At the DFT (PBEsol) level, SrCO$_{3}$ (strontium carbonate) in R3m, no. 160 ([0001] axis strained uniaxially by -0.75%) (remark: without LO-TO splitting) shows a highest zone-center phonon frequency of 1428 cm⁻¹. In the lab, unstrained SrCO3 (Pnma) shows a highest zone-centre phonon of 1546 cm⁻¹ (298 K, Raman spectroscopy).
At the hybrid DFT (HSE06) level, AlPO$_{4}$ (aluminium phosphate) in P2$_{1}$, no. 4 (+1.2% biaxial strain parallel to (001)) (remark: without LO-TO splitting) shows a highest zone-center phonon frequency of 1280 cm⁻¹.
According to r2SCAN+D3(BJ), SnTi$_{2}$AsTe$_{2}$ in P-4m2, no. 115 (remark: without LO-TO splitting) has a highest zone-center phonon frequency of 264 cm⁻¹.
At the GFN1-xTB (tight binding) level, zinc blende beryllium selenide (-2.4% biaxial strain parallel to (111)) (remark: without LO-TO splitting) shows a highest zone-center phonon frequency of 592 cm⁻¹. As measured, BeSe (F-43m) has a highest zone-centre phonon of 501 cm⁻¹ (film, Raman scattering).
According to hybrid DFT (HSE06), Mg4IrCu in I422 (at 2.5 GPa) (remark: without LO-TO splitting) has a highest zone-center phonon frequency of 313 cm⁻¹.
According to hybrid DFT (HSE06), ZrLaAs$_{2}$ in R-3m, no. 166 (remark: without LO-TO splitting) has a highest zone-center phonon frequency of 225 cm⁻¹.
At the hybrid DFT (HSE06) level, B19 PtTi (+2% (001) biaxial strain, out-of-plane dimension fixed) (remark: without LO-TO splitting) shows a highest zone-center phonon frequency of 230 cm⁻¹.
At the DFT (r2SCAN) level, ordered In$_{0.2}$Ga$_{0.2}$Al$_{0.6}$P in Imm2, no. 44 (-1% biaxial strain parallel to (001)) (remark: without LO-TO splitting) shows a highest zone-center phonon frequency of 479 cm⁻¹.
According to SevenNet-0 (machine-learned potential), ordered Sc$_{2}$P$_{0.5}$As$_{0.5}$Bi in P2/m, no. 10 (strained +3.6% in shear between [010] and [001]) (remark: without LO-TO splitting) has a highest zone-center phonon frequency of 297 cm⁻¹.
According to MACE-MPA-0 (machine-learned potential), chalcostibite copper antimony disulfide (remark: without LO-TO splitting) has a highest zone-center phonon frequency of 300 cm⁻¹. Measurements on CuSbS2 (chalcostibite, Pnma) find a highest zone-centre phonon of 335 cm⁻¹ (film, Raman).
According to DFT (r2SCAN), orthorhombic lanthanum gallate (strained +2.4% in shear between [100] and [010]) (remark: without LO-TO splitting) has a highest zone-center phonon frequency of 715 cm⁻¹.
According to DFT (LDA), AgRe$_{3}$ in Cmmm, no. 65 (remark: without LO-TO splitting) has a highest zone-center phonon frequency of 189 cm⁻¹.